| Compound | Space group | Case | Functional | Remark | Volume per atom [A^3/atom] | lab value |
|---|---|---|---|---|---|---|
| Hf3ZrNi4Sn4 | P-43m | - | DFT (PBEsol) | - | 18.4 | - |
| fcc calcium | Fm-3m | -3% biaxial strain in the (001) plane | MEAM (force field) | - | 42.4 | unstrained Ca (Fm-3m): volume 43.93 Å³/atom (298 K, diffraction) |
| Nb2AlC MAX phase | - | at 4 GPa | DFT (PBE) | - | 14.3 | - |
| Cs2NaSbCl6 double perovskite | - | - | DFT (PBEsol) | - | 30.7 | - |
| LiI | Pm-3m | - | DFT (PBEsol) | - | 27.6 | LiI (Fm-3m): volume 27.00 Å³/atom (diffraction) |
| ScGaAl2N4 | R3m | - | DFT (PBEsol) | - | 9.3 | - |
| VWSi | F-43m | - | DFT (r2SCAN) | - | 17.0 | - |
| RbLiO | P4/nmm | - | PET-OMAD-S (machine-learned potential) | doubtful: it relaxed to a cell whose proportions differ from the given one's by over 8% | 17.3 | RbLiO (Pnma): volume 17.11 Å³/atom (diffraction) |
| SnSiO4 | I-4 | -3.6% uniaxial strain along [001] | DFT (r2SCAN) | - | 17.7 | - |
| GaAlN2 | R3m | +0.8% biaxial strain in the (0001) plane | PET-MAD-S 1.6 (machine-learned potential) | - | 11.1 | - |
| GaB2N2P | P3m1 | - | DFT (PBE) | - | 9.9 | - |
| Sr2PdO3 | Immm | - | DFT (r2SCAN) | - | 15.1 | volume 15.10 Å³/atom (diffraction) |
| GaAl2N3 | I4/mmm | -1.5% biaxial strain in the (100) plane | DFT (LDA) | - | 8.3 | - |
| cubic sodium sulfide | - | - | PET-OMAD-S (machine-learned potential) | - | 23.0 | volume 23.39 Å³/atom (diffraction) |
| wurtzite indium arsenide | P63mc | - | revPBE | - | 30.9 | InAs (F-43m): volume 27.79 Å³/atom (diffraction) |
| gallium arsenide (GaAs) | - | - | CHGNet 0.3.0+D3(BJ) (machine-learned potential) | - | 22.4 | volume 22.59 Å³/atom (diffraction) |
| c-boron nitride | - | at 4 GPa | DFT (PBEsol) | - | 5.8 | BN (F-43m) at ambient pressure: volume 5.91 Å³/atom (diffraction) |
| SrMg2N2 | P-3m1 | - | DFT (PBEsol) | - | 14.2 | - |
| antifluorite Rb2S | Fm-3m | -0.8% biaxial strain in the (001) plane | DFT (PBEsol) | - | 36.8 | unstrained Rb2S (Fm-3m): volume 37.31 Å³/atom (diffraction) |
| delafossite copper gallium oxide | - | at 10 GPa | vdW-DF-cx | - | 10.5 | CuGaO2 (R-3m) at ambient pressure: volume 11.32 Å³/atom (diffraction) |
| WMoIrAg | Pmm2 | - | rVV10 | - | 16.1 | - |
| B2NAs | P-4m2 | -3% uniaxial strain along [110] | PET-OMat-S (machine-learned potential) | - | 9.6 | - |
| WC-type niobium nitride | - | +1% biaxial strain in the (11-20) plane | DFT (PBEsol) | - | 10.8 | unstrained NbN (P-6m2): volume 10.44 Å³/atom (diffraction) |
| SrRh2 | Fd-3m | - | DFT (PBEsol) | - | 18.5 | - |